Simulation summary

formula, symmetry, system, theory, remark, theoretical band gap [eV], experiment
ordered In0.5Ga0.5P0.75Sb0.25, "Amm2, orthorhombic", uniaxial strain ∥ [100]: -0.8%, DFT-PBE, -, 0.0, -
ordered VSe1.5Te0.5, -, two-dimensional (2D) nanosheet, DFT-PBE, doubtful: the gap is so narrow that the bands may be crossed or inverted, 0.1, -
Cs2PdI2F4, "C2/m, monoclinic", -1.2% biaxial strain parallel to (010), DFT-PBE, -, 0.6, -
ordered Cd0.5Zn0.5S, "P3m1, trigonal", +1% biaxial strain parallel to (0001), HSE06@PBE, -, 2.4, -
Ni4Al2BiSb, "Pm, monoclinic", uniaxial strain ∥ [001]: +1%, DFT-r2SCAN, -, 0.0, -
Pb2Bi2Te5, Cm, -, DFT-HSE06, doubtful, 0.3, -
lutetium fluoride (LuF3), "Pm-3m, cubic", -, DFT-PBEsol, -, 6.1, -
Sr2ZrSnO6, Fm-3m, -, GW (G0W0@PBE), -, 5.7, -
ordered CdTe0.75Se0.25, "P-43m, cubic", -, DFT-HSE06, -, 1.0, -
AuCdSn2, "P-3m1, trigonal", -, r²SCAN+D3(BJ), -, 0.0, -
ordered AlP0.4As0.4Sb0.2, "R3m, rhombohedral", -, LAK, -, 0.8, -
Ga2AlP3, "Imm2, orthorhombic", -, HSE06@PBE, -, 2.3, -
GdFeO3-type YVO3, -, initialized in the P21/c phase, DFT-PBEsol, -, 0.0, "band gap = 1.7 eV (perovskite, single crystal, RIXS at O K edge)"
Pb2HfRuO6, "Fm-3m, cubic", -, SCAN, -, 0.0, -
polar orthorhombic zirconia, -, "(001) in-plane biaxial strain of +1%, no out-of-plane cell relaxation", DFT-PBE, -, 3.7, ZrO2 (phase not stated): band gap = 5.8 eV (gate oxide)
GeYSbS4, "I-4m2, tetragonal", -, DFT (LDA), -, 0.2, -
Ni2PBr, "P-6m2, hexagonal", -, DFT-HSE06, -, 0.0, -
lanthanum trihydride (LaH3), "Fm-3m, cubic", -, DFT-r2SCAN, doubtful: the gap is so narrow that the bands may be crossed or inverted, 0.1, optical gap = 1.87 eV
NaLi2H3, P-3m1, -2% uniaxial strain along [11-20], GLLB-SC, -, 7.4, -
YAuAs2, "P4/nmm, tetragonal", in the YCuAs2 lattice, DFT-PBE, -, 0.0, -
RuCoAl2, "P2_1, monoclinic", +3% biaxial strain parallel to (100), DFT (LDA), -, 0.0, -
Li2GeWO6, "P4/m, tetragonal", in the Li2PbWO6 lattice, r²SCAN+rVV10, -, 1.3, -
SiCO4, "P2, monoclinic", +1.5% biaxial strain parallel to (001), PBEsol+D3(BJ), -, 6.3, -
SnSi7C8, P3m1, +1.6% biaxial strain in the (0001) plane, RPBE, -, 1.2, -